Calculated properties

* Lu2CN2O2 (P6_3/mmc): SCAN calculated bandgap 4.15 eV
* YZrCo2 (P4/mmm): DFT-HSE06 calculated bandgap 0.00 eV
* SnSc2Se2Te2 (C2), ordered variant in Imm2: DFT-HSE06 calculated bandgap 0.64 eV
* C11H24Cl6Tl2Te2 (P-1): DFT (LDA) calculated bandgap 2.40 eV
* Ga2NP (Pmn2_1): SOGGA11 calculated bandgap 0.00 eV
* Ca2Ir4InSi3 (P-4m2): DFT-HSE06 calculated bandgap 0.00 eV
* La3Pt3InGaSn (Pm), -3% biaxial strain in the (100) plane: DFT-HSE06 calculated bandgap 0.00 eV
* HfZrSbAs (P-6m2): DFT (LDA) calculated bandgap 0.00 eV
* MgAu5Ag2 (I4/mmm), under biaxial strain of -1.5% in the (100) plane: DFT-PBEsol calculated bandgap 0.00 eV
* La4SiSbS2 (Imma): DFT-PBEsol calculated bandgap 0.00 eV
* AgCuAl2S4 (I-42m): DFT-r2SCAN calculated bandgap 1.85 eV
* ordered Cs1.5Na1.5Bi (P3m1): SCAN (remark: doubtful: the gap is so narrow that the bands may be crossed or inverted) calculated bandgap 0.03 eV
* C6H7NS3 (P2_1/m): DFT (LDA) calculated bandgap 1.40 eV
* CuBi3O6 (P2/m): B3LYP calculated bandgap 1.88 eV
* MgLaLuO4 (Aem2), under 2 GPa: HSE06@PBE calculated bandgap 5.83 eV
* NaUO4 (R-3m), +3.6% biaxial strain in the (0001) plane: HSE12s calculated bandgap 0.00 eV
* Fe7Mn3 (P3m1): PBEsol+DMFT calculated bandgap 0.00 eV
* Ba3SrNi4O8 (Imm2), +1% uniaxial strain along [001]: DFT-PBEsol calculated bandgap 0.26 eV
* MgSc2SiN4 (I-42m), at the lattice parameters of MgGa2SiN4: DSH calculated bandgap 4.02 eV
* V6Zn2N (P4/mmm), at the lattice parameters of Ni6Zn2N: r2SCAN-L calculated bandgap 0.00 eV
* YAuO2 (P63/mmc), -0.5% biaxial strain in the (0001) plane: HSE06@PBE calculated bandgap 3.40 eV
* fcc ruthenium: GW (G0W0 from PBE) calculated bandgap 0.00 eV; vs measured: Ru (hexagonal, P63/mmc): band gap = 0 eV (a metal, no gap)
* RePd12 (Im-3): DFT-HSE06 calculated bandgap 0.00 eV
* Cu2Sn3ZnO6 (P4mm), at the lattice parameters of Cd2Sn3ZnO6: PBEsol+DMFT calculated bandgap 0.00 eV
* Ir7Hg (Fm-3m): DFT-HSE06 calculated bandgap 0.00 eV
* Na2TeF6 (P-31m), ordering with P-31m symmetry, 33% of pairs unlike: DFT-HSE06 calculated bandgap 3.47 eV
* rock salt tantalum carbide (Fm-3m), under biaxial strain of -0.8% in the (001) plane: DFT-r2SCAN calculated bandgap 0.00 eV
* Ag2CdSiS2Se2 (C2), under uniaxial strain of +1.6% in the [010] direction: B3LYP calculated bandgap 2.01 eV
* InTlF6 (P3): B1WC calculated bandgap 4.09 eV
* In5Al3PSb7 (Pmm2): DFT-PBEsol (remark: doubtful: the gap is so narrow that the bands may be crossed or inverted) calculated bandgap 0.03 eV
* MnNiP (P4/nmm): DFT-HSE06 calculated bandgap 0.00 eV
* PtSbS (P2_13), under 4 GPa: DFT-HSE06 calculated bandgap 0.00 eV; vs measured: PtSbS (P213) at ambient pressure: band gap = 0 eV (a metal, no gap)